DFT results

formula, symmetry, case, method, result, experiment
Ag₂BaTe₂, P-3m1, -, a fit to the RPA's screening (on r2SCAN's bands), inverse range of the screening 1.21 Å⁻¹, -
ThSiTe, Cmmm, -, r2SCAN+rVV10, energy above competing phases 87 meV/atom; states at Fermi level 0.11 per eV per atom, -
CdLaCsTe₃, Cmcm, -, r2SCAN+rVV10, volume 39.3 Å³/atom, "volume = 39.28 Å³/atom (293 K, diffraction)"
SnBa₃O, P6₃/m, element: Ba, "PBEsol, harmonic", "frequency of the lowest optical phonon at the zone's centre by PBEsol (negative if imaginary) 31 cm⁻¹; highest phonon at Γ without the LO shift by PBEsol 343 cm⁻¹; lowest phonon among the waves that double the cell (negative if imaginary) by PBEsol 23 cm⁻¹; most imaginary phonon (negative, or 0 if there is none) by PBEsol 0 cm⁻¹; top of the phonon spectrum by PBEsol 345 cm⁻¹; mean phonon frequency by PBEsol 108 cm⁻¹", -
TiSrGeO₅, P2₁/c, -, r²SCAN, formation energy -2.86 eV/atom, -
SnEuCl₄, P4/mmm, -, r2SCAN+rVV10, formation energy -1.99 eV/atom, -
BaTeO₃, R3m, -, r²SCAN, density 5.61 g/cm³; energy above competing phases 108 meV/atom; cohesive energy 4.56 eV/atom, -
Ir₂TiLi, P4/mmm, -, r²SCAN, volume 13.4 Å³/atom, -
PtCaP, P-6m2, -, r2SCAN+rVV10, volume 19.7 Å³/atom, -
NiTa₄C, P4/mcc, -, DFT-LDA, net magnetic moment 0.00 μB/atom, -
AuCo₃N, Pm-3m, -, r²SCAN, density 11.51 g/cm³; energy above competing phases 23 meV/atom; cohesive energy 4.46 eV/atom; states at Fermi level 0.36 per eV per atom, -
ordered Sr₀.₅Ca₀.₅AgP, P-3m1, -, r2SCAN+rVV10, density 5.17 g/cm³; energy above competing phases 14 meV/atom; cohesive energy 3.80 eV/atom, -
IrCaRbH₆, P3m1, -, r²SCAN, formation energy -0.55 eV/atom, -
YNaSi₂, Amm2, -, r²SCAN, volume 22.0 Å³/atom, -
LaCuBi2, I4/mmm, -, "r2SCAN+rVV10, from the Fermi surface", mean plasma frequency 4.60 eV, -
MoRbO₃F, Cm, -, "at 0 K, r2SCAN", largest clamped Pockels coefficient r 26.58 pm/V; clamped n³r in the best direction 192.4 pm/V; largest clamped n³r over the permittivity along the field 16.47 pm/V, -
TiBi₂O₅, Cmc2₁, -, HSE, calculated least direct gap 3.88 eV, -
OsAsP, P2/m, -, r²SCAN, density 10.29 g/cm³; energy above competing phases 43 meV/atom; cohesive energy 5.19 eV/atom, -
La2YbRu2, Cmmm, -, GGA-PBE, volume 26.2 Å³/atom, -
CuSrLi₃N₂, I4₁md, -, r²SCAN, formation energy -0.49 eV/atom, -
BaMg2Si2, I4/mmm, -, r²SCAN, phonon-limited resistivity at 300 K 65.2 μΩ cm, -
ordered Ba₀.₅Ca₀.₅As, P-62m, -, HSE, calculated band gap 0.57 eV, -
Cr₂ScNaO₈, C2/m, -, r²SCAN, density 2.94 g/cm³; cohesive energy 5.23 eV/atom, -
CsCl-type MgPd, Pm-3m, -, r²SCAN, width of the hyperbolic range of photon energy 0.00 eV; chroma C* 10; lightness L* 83; redness a* 0.00; yellowness b* 10; least plasma energy over polarisations 7.85 eV, -
ScAlCO, R-3m, -, r2SCAN+rVV10, calculated band gap 0.61 eV, -
CsCl-type RhMg, Pm-3m, -, r²SCAN, net magnetic moment 0.00 μB/atom, -
AgC₂N₃, P3₁21, -, r2SCAN+rVV10, net magnetic moment 0.00 μB/atom, -
CuZrSiP, P4/nmm, -, "PBEsol, at 300 K with vibrations", volume at 300 K with vibrations by PBEsol 14.97 Å³ per atom, -
Zr₃K₂O₇, P2₁/m, -, HSE, calculated least direct gap 5.99 eV, -
Mo₂ThB₆, Immm, -, r²SCAN, phonon-limited resistivity at 300 K along the best direction in r2SCAN 14.66 μΩ cm; ratio of the highest to the lowest resistivity by direction in r2SCAN 1.35; phonon-limited resistivity at 77 K by Ziman's formula in r2SCAN 1.31 μΩ cm; rise of the phonon-limited resistivity with temperature at 300 K in r2SCAN 0.474 % per K; Drude lifetime of the electrons at 300 K 25.0 fs; plasma energy in r2SCAN 3.45 eV, -
matlockite (PbClF), P4/nmm, -, the Bethe-Salpeter equation (on r2SCAN's bands), binding energy of the lowest singlet exciton by the Bethe-Salpeter equation 0.286 eV, -
Tl₃Sc₅, I4/mcm, -, r²SCAN, net magnetic moment 0.16 μB/atom, -